Calculated properties

HSE06 predicts that monoclinic K2HOCl (P2_1/m) has a lattice parameter a of 6.533 Å, a b-axis length of 4.214 Å, a cell parameter along the c axis of 8.241 Å, a density of 2.005 g/cc, a nearest-neighbor distance averaged over all atoms of 2.042 Å and an angle between the a and c axes of the conventional cell of 107.4 degrees.
r2SCAN gives monoclinic aluminum niobate a lattice parameter a of 12.13 Å, a b-axis length of 3.767 Å and a cell parameter along the c axis of 6.482 Å. Experimentally, it has a = 12.156, b = 3.735, c = 6.489 Å (X-ray powder diffraction, on the paper's own axes).
r2SCAN gives the point defect Al_Zn in rhombohedral ScHf2Rh4Zn (R-3m) (1-in-4 replacement) a lattice parameter a of 4.489 Å, a cell parameter along the c axis of 22.07 Å, a ⟨d⟩ from the doped site to its 14 NNs of 2.905 Å and a relative variation of the volume per atom of 0.245 %.
r2SCAN gives the point defect H_O (next to 2 Mg and 4 Zn) in tetragonal Mg2ZnO3 (I4/mmm) (1-in-15 replacement) a lattice parameter a of 2.988 Å, a cell parameter along the c axis of 12.87 Å, a ⟨d⟩ from the doped site to its 6 NNs of 2.150 Å and a relative variation of the volume per atom of 1.520 %.
r2SCAN predicts that orthorhombic Mg6Ag5Sn (Immm) (remark: doubtful: the k-mesh, or the interpolation on it, may be too coarse) has a lattice parameter a of 4.624 Å, a b-axis length of 6.978 Å and a cell parameter along the c axis of 14.00 Å.
r²SCAN+rVV10 gives the point defect Li_Sn in 2H-tin disulfide (11.1% Li-doped) a lattice parameter a of 3.697 Å, a cell parameter along the c axis of 5.520 Å, a ⟨d⟩ from the doped site to its 6 NNs of 2.606 Å and a relative variation of the volume per atom of -5.652 %.
r2SCAN gives the point defect S_O (3-fold site) in rhombohedral Mg3ZnSi2O8 (R-3m) (1-in-16 replacement) a lattice parameter a of 5.852 Å, a cell parameter along the c axis of 14.09 Å, an average distance from the dopant site to its nearest neighbor of 2.043 Å and a relative variation of the volume per atom of 5.840 %.
r2SCAN gives Cd substituting for Al in Heusler TiCo2Al (Fm-3m) (1 in 8) a lattice parameter a of 5.823 Å, a ⟨d⟩ from the doped site to its 8 NNs of 2.602 Å and a relative variation of the volume per atom of 1.242 %.
r2SCAN predicts that rhombohedral BiInNi2O6 (R3) has a lattice parameter a of 5.314 Å and a cell parameter along the c axis of 13.25 Å.
r2SCAN gives tetragonal RhAl3 (P4_2/mnm) a lattice parameter a of 6.517 Å and a cell parameter along the c axis of 6.361 Å.
PBEsol gives Mo substituting for Ru (site 4 of 5) in Ru5Co3 (P3m1) (20% Mo) a lattice parameter a of 2.653 Å, a cell parameter along the c axis of 16.48 Å, a ⟨d⟩ from the doped site to its 12 NNs of 2.655 Å and a relative variation of the volume per atom of 1.941 %.
rVV10 gives monoclinic AgAuS (P2_1/m) a lattice parameter a of 4.170 Å, a b-axis length of 6.048 Å and a cell parameter along the c axis of 5.860 Å.